| crystal | symmetry | case | functional | result | measured |
|---|---|---|---|---|---|
| tantalum vanadium nitride (TaVN₂) | P4/mmm, tetragonal | - | revTPSS | magnetic moment per atom 0.34 μB per atom | - |
| cerium monoxide | Fm3̄m, cubic | - | PBEsol | average volume per atom 14.8 A^3/atom | - |
| Ga₂Ge₂Te₅ | P3̄m1, trigonal | - | PBEsol | average volume per atom 26.0 A^3/atom | - |
| ordered Mg₀.₂₅Zn₀.₇₅O | Amm2, orthorhombic | ε_[001] = +2.25%, uniaxial | HSE06@PBE | computed minimum direct energy gap 2.948 eV | Mg0.25Zn0.75O (alloy, P63mc): band gap 3.83 eV (film, optical absorption) |
| CMoN₃Ti₃ | Amm2, orthorhombic | - | GFN1-xTB (tight binding) | average volume per atom 9.4 A^3/atom | - |
| beta-sodium thioantimonate | - | +6.75% shear deformation between [001] and [110] | PBEsol | frequency of the lowest Γ-point optical mode (negative values denote imaginary frequencies) 62.04 cm⁻¹; mean high-frequency relative permittivity 5.086; orientationally averaged refractive index in the long-wavelength limit 2.255 | - |
| wurtzite AlAs | P63mc | - | LDA | bulk modulus 74 GPa | AlAs (zincblende, F-43m): bulk modulus 74 GPa |
| indium monosulfide | - | isolated sheet, +3% equibiaxial in-plane strain | PBEsol | strain energy 13.42 meV/atom; mean in-plane 2D stress (positive = tensile) 2.151 N/m | - |